DFT results

Calculations on Mg3PbS4 (Pm-3m) with LDA yield a density of states N(E) averaged over approximately EF ± 0.4 eV of 0.040 states/eV per atom, a Hill-averaged shear modulus GH of 45.31 GPa, a Young's modulus (Voigt–Reuss–Hill average) of 113.1 GPa, a highest Γ-point phonon frequency of the simulation cell of 265.2 cm-1, a ΔE_mix vs. Fm-3m PbS and Fm-3m MgS of 148.4 meV atom⁻¹ and a Voigt-Reuss-Hill Poisson ratio ν_VRH of 0.248.
Calculations on ZrVB2 (P4/mmm) (on the lattice of ZrVC2) with r2SCAN yield a phonon-limited basal-plane resistivity at 300 K of 7.118 μΩ-cm, a phonon-limited electrical resistivity ρc at 300 K of 6.765 μΩ-cm, an electron-phonon coupling strength λ of 0.316 and an electronic MFP λe (T = 300 K) of 13.57 nm.
Calculations on GaP (at 1 GPa) with RPBE yield an electron effective mass of 0.10 m_e. Experimentally, GaP (F-43m) has an electron mass of 0.25 m_e (n-type, cyclotron mass, B along [100], pulsed-field cyclotron resonance).
With PBE, we obtain for InOF (R-3m) a V/N of 12.2 A^3/atom. Experiment gives InOF (Fddd) a volume of 12.48 Å³/atom (diffraction).
Calculations on rock-salt TaC (Fm-3m) with r2SCAN yield a density of states N(E) averaged over approximately EF ± 0.2 eV of 0.302 states/eV per atom, a Fermi-surface average of vF of 10.00 10⁵ m/s, a ħω_p (directional average) of 8.432 eV and a mean ρ0 × λ over crystal directions of 7.006 10⁻¹⁶ Ω m². Experiment gives it a plasma energy of 7.9 eV (fit to optical phase data).
Calculations on rock-salt CsF (-3% biaxial strain in the (001) plane, other dimensions held) with PET-OMAD-S (machine-learned potential) yield a strain energy per atom of 10.29 meV atom⁻¹ and a mean biaxial stress (tension positive) of -2.306 GPa.
With r2SCAN, we obtain for Li2AuGa (F-43m) a V/N of 14.9 A^3/atom. When it is measured, the volume is 14.81 Å³/atom (diffraction).
Calculations on antiperovskite Sr3NSb (Pm-3m) with PBEsol yield a Hill-averaged shear modulus GH of 41.20 GPa, a Young's modulus (Voigt–Reuss–Hill average) of 97.13 GPa, an elastic constant C11 of 110.2 GPa, an elastic constant C12 of 20.47 GPa and an elastic constant C44 of 38.94 GPa.
With r2SCAN, we obtain for GaInN2 (I-42d) (on the lattice of ScInN2) a hole effective mass mh* harmonically averaged over directions of 0.114 m_e.
Calculations on Pt (+1.2% biaxial strain in the (001) plane) with r2SCAN yield a phonon-limited basal-plane resistivity at 300 K of 10.86 μΩ-cm, a phonon-limited electrical resistivity ρc at 300 K of 11.23 μΩ-cm, an electron-phonon coupling strength λ of 0.738 and an electronic MFP λe (T = 300 K) of 4.826 nm. When unstrained Pt (Fm-3m) is measured, the resistivity is 10 μΩ cm (bulk) and the electron–phonon coupling constant is 0.6 (empirical, from tunnelling, Tc and specific heat). When unstrained Pt (cubic, Fm-3m) is measured, the resistivity is 10.5 μΩ cm (293 K).
Calculations on VFeP (F-43m) with PBEsol (remark: doubtful: the gap is so narrow that the bands may be inverted) yield an electron effective mass of 0.42 m_e.
With PBE, we obtain for Cu (Fm-3m) (at 16 GPa) a V/N of 10.9 A^3/atom. Experiment gives Cu (Fm-3m) at ambient pressure a volume of 11.81 Å³/atom (diffraction).